{"formula": "wurtzite AlSb", "sg": "P63mc", "expt.": "AlSb (F-43m): volume = 28.86 Å³/atom (diffraction)", "xc": "PET-MAD-S 1.6 (machine-learned potential)", "V/N [A^3/atom]": 29.5}
{"formula": "tetragonal NbO4Ti", "sg": "I-4m2", "xc": "vdW-DF2", "V/N [A^3/atom]": 13.2}
{"formula": "tetragonal F2O2PY", "sg": "P-4m2", "xc": "LDA", "V/N [A^3/atom]": 11.6}
{"formula": "hexagonal ordered Na0.5Li0.5Se", "sg": "P-6m2", "xc": "r2SCAN", "V/N [A^3/atom]": 23.2}